DFT results

Compound	Space group	System	Method	Theoretical smallest direct gap [eV]	measured
orthorhombic tungsten molybdenum sulfide (WMo3S8)	Imm2	sheared by +3.6% between the [100] and [001] axes	DFT (PBE)	1.516	-
Ge3SSeTe	P3m1	-2.25% biaxial strain in the (11-20) plane	DFT (PBE)	0.474	-
orthorhombic Li2PNO2	Cmc21	(010) biaxial strain, ε_∥ = +3%, ε_⊥ = 0	HSE06@PBE	6.987	-
cubic aluminum indium phosphide (AlIn3P4)	P-43m	constrained to the AlIn3As4 lattice	DFT (PBE)	0.363	AlIn3P4 (alloy, P63mc): band gap 2.05 eV (nanostructure, 300 K, cathodoluminescence)